According to r²SCAN, Ni3Sn (space group P63/mmc) (+1.6% biaxial strain in the (0001) plane) has an atomic volume of 13 Å^3/atom. In experiments on unstrained Ni3Sn (P63/mmc), the volume is 12.89 Å³/atom (diffraction).